Computed values

| Formula | Symmetry | System | Theory | Remark | Result | lab value |
|---|---|---|---|---|---|---|
| PbHg2I6 | #160 | - | MACE-MPA-0+D3(BJ) (machine-learned potential) | without LO-TO splitting | top optical phonon 133 cm⁻¹ | - |
| Sc2AlN3 | P-3m1 | +3% uniaxial strain along [1-100], other dimensions held | GGA-PBEsol | without LO-TO splitting | top optical phonon 676 cm⁻¹ | - |
| Al4PAs2Sb | #25 | - | PBE+D4 | - | calculated band gap 0.77 eV | - |
| ordered Cd0.5Zn0.5Te | #160 | - | PET-OMAD-S (machine-learned potential) | without LO-TO splitting | top optical phonon 178 cm⁻¹ | - |
| NbOBrI | - | two-dimensional crystal, under an in-plane biaxial strain of -0.75% | PBE0@PBE | - | calculated band gap 2.28 eV | - |
| V5Hg3B | #193 | - | GGA-PBE | - | volume 15.5 Å³ per atom | - |
| rubidium chloride | #221 | - | GGA-PBE | - | static permittivity 9.3 | RbCl (Fm-3m): static permittivity 4.92 (298 K) |
| Mo4GaS8 | #216 | - | rev-vdW-DF2 | - | largest spin moment on one atom 0.175 μB | - |
| zinc-blende Si0.5Sn0.5 | - | - | GGA-PBE | - | calculated band gap 0.46 eV | - |
| GeSi2N4 | Cc | -3% biaxial strain in the (001) plane, other dimensions held | GGA-PBE | - | mean distance to the nearest neighbour 1.731 Å; shortest distance from Ge to its first shell of neighbours 1.800 Å; longest distance from Ge to its first shell of neighbours 1.824 Å | - |
| ordered W0.5Mo0.5S2 | - | two-dimensional crystal | GGA-PBEsol | - | ionization potential 5.89 eV | - |
| Hf2As2S | P-3m1 | - | GGA-PBEsol | - | energy of formation -0.78 eV per atom | - |
| Al3P2As | P3m1 | - | GGA-PBEsol | - | lowest optical phonon at the zone centre (negative if imaginary) 74.99 cm⁻¹; mean electronic relative permittivity 8.678 | - |
| PbV2F8 | #139 | - | r²SCAN | - | net moment 0.36 μB per atom | - |
| Zr5C2N3 | R-3m | - | GGA-PBE | - | density 6.928 g/cm³; mean distance to the nearest neighbour 2.308 Å; lattice constant a 3.284 Å; lattice constant c 40.19 Å; mean distance from the Zr site to its 6 nearest neighbours 2.322 Å | - |
| Ca2TiSnO6 | #123 | - | GGA-PBE | - | lowest optical phonon at the zone centre (negative if imaginary) -170.2 cm⁻¹ | - |
| NbW4C5 | #187 | - | GGA-PBEsol | - | energy of formation -0.23 eV per atom | - |
| ZrP2 | Pnma | - | GGA-PBE | - | volume 16.8 Å³ per atom | volume 16.69 Å³/atom (diffraction) |
| Sc3Ta2N3O4 | #119 | - | r²SCAN | - | density of states within about 0.4 eV of the Fermi level 0.402 states/eV per atom | - |
| GeSiN2O | #8 | (001) plane strained biaxially by +3% | LDA | - | lattice constant a 5.767 Å; lattice constant b 9.312 Å; lattice constant c 4.912 Å; density 3.645 g/cm³; mean distance to the nearest neighbour 1.717 Å; shortest distance from Si to its first shell of neighbours 1.650 Å | - |
| ordered Ta0.5Nb0.5P | #44 | (010) plane strained biaxially by -2% | GGA-PBEsol | - | longest distance from P to its first shell of neighbours 2.511 Å; strain normal to the (010) plane 1.867 % | - |
| 2H-tin disulfide | #164 | - | PBE+D3(BJ) | - | volume 22.4 Å³ per atom | - |
| Hf3ZrS7Se | #8 | uniaxial strain ∥ [010]: -1.2% | PBE+D3(BJ) | - | calculated smallest direct gap 0.523 eV | - |
| CrNbC2 | #187 | - | GGA-PBE | - | density of states within about 0.2 eV of the Fermi level 0.584 states/eV per atom; mean Fermi velocity 2.973 10⁵ m/s | - |
| Li2NbBiSe6 | #148 | - | MACE-MPA-0 (machine-learned potential) | - | energy of formation -0.53 eV per atom | - |
| Sr3NiO4F | I4/mcm | - | r²SCAN | - | net moment 0.00 μB per atom | - |
| zinc-blende InP | F-43m | - | GGA-PBE | - | mean electron mass 0.03 electron masses | electron mass 0.078 m_e (298 K) |
| TaNbSi2 | R-3m | - | PET-OMAD-S (machine-learned potential) | - | elastic constant C44 101.7 GPa; Poisson's ratio (Hill average) 0.354; longitudinal speed of sound in a polycrystal 5.270 km/s; transverse speed of sound in a polycrystal 2.505 km/s; elastic Debye temperature 329.0 K | - |
| In2B2PBi3 | #25 | - | PET-MAD-S 1.6 (machine-learned potential) | doubtful: it relaxed to a cell whose proportions differ from the given one's by over 8% | energy of formation 0.38 eV per atom | - |
| gallium antimonide | #216 | keeping the InSb lattice | MACE-MPA-0+D3(BJ) (machine-learned potential) | - | longitudinal speed of sound in a polycrystal 3.140 km/s; transverse speed of sound in a polycrystal 2.122 km/s; elastic Debye temperature 211.3 K | unstrained GaSb (zincblende, F-43m): Debye temperature 274 K (200 K, calorimetric) |
| SnSSe | - | sheet | GGA-PBE | doubtful | electron affinity 5.12 eV | - |
| CaSi6 | Cmcm | - | LDA | - | density of states within about 0.4 eV of the Fermi level 0.254 states/eV per atom | - |